Calculated properties

ordered ScTa₀.₂₅Nb₀.₇₅O₄ [#5] by r2SCAN meta-GGA => computed band gap 3.82 eV
Sb₂Zn₃ [#2] by r2SCAN meta-GGA => computed band gap 0.00 eV
Cu₂InPd₈(100) surface [#12], slab thickness = 6.6 Å by HSE06 hybrid DFT => computed band gap 0.00 eV
NiPt₂Ru₃(010) surface [#8], slab thickness = 5.4 Å by HSE06 hybrid DFT => computed band gap 0.00 eV
Ge₃LaRu(100) surface [#107], slab thickness = 4.4 Å by HSE06 hybrid DFT => computed band gap 0.00 eV
Ge₂Ru₂Sr(100) surface [#139], slab thickness = 8.6 Å by TASK => computed band gap 0.00 eV
Co₂InY(001) surface [#51], slab thickness = 14.1 Å by HISS => computed band gap 0.00 eV
Nb5CrMn4 [P4/mmm], (110) surface, 8.6 Å film by HSE06 hybrid DFT => computed band gap 0.00 eV
Zn2In4Se5S3 [Pm] by DFT-LDA (remark: doubtful: the gap is so narrow that the bands may be crossed or inverted) => computed band gap 0.05 eV
MgPb₃S₄ [#12] by SOGGA11-X => computed band gap 2.68 eV
NiPt₂(100) surface [#139], slab thickness = 8.1 Å by HSE06 hybrid DFT => computed band gap 0.00 eV
ordered InAs₀.₅Sb₀.₅(110) surface [#26], slab thickness = 11.6 Å by HSEsol => computed band gap 1.05 eV; vs observed: InAs0.5Sb0.5 (alloy, zinc blende, F-43m): band gap = 0.11 eV (film, 5 K, magneto-infrared transmission)
ordered LaZnSi₀.₇₅Ge₀.₂₅ [#5] by HSE06 hybrid DFT => computed band gap 0.00 eV
Pd₈Pt₂Rh(001) surface [#12], slab thickness = 17.7 Å by BLYP => computed band gap 0.00 eV
Co7Ga3 [C2/m] by HSE06 hybrid DFT => computed band gap 0.00 eV
ordered PbS₀.₂Se₀.₆Te₀.₂(010) surface [#8], slab thickness = 4.3 Å by HSE06 hybrid DFT => computed band gap 2.03 eV
BaLaSi₂Zn₂(112̄0) surface [#164], slab thickness = 4.2 Å by r2SCAN meta-GGA => computed band gap 0.00 eV
ClScTe [#59] by HSE06+D3 => computed band gap 1.19 eV
ordered CdGa₄Sb₄Te₀.₅S₀.₅ [#6] by TPSS (remark: doubtful: the gap is so narrow that the bands may be crossed or inverted) => computed band gap 0.12 eV
U2Ni2In [P4/mbm] by DFT (PBEsol) => computed band gap 0.00 eV
TaW5 [C2/m], (100) surface, 4.8 Å film by HSE06 hybrid DFT => computed band gap 0.00 eV
Al₂CuTi(112̄0) surface [#166], slab thickness = 7.1 Å by DFT-LDA => computed band gap 0.00 eV
Ca₆GePd₂ [#189] by BEEF-vdW => computed band gap 0.00 eV
MgPb₂SSe₂ [#44] by HSE06 hybrid DFT => computed band gap 1.01 eV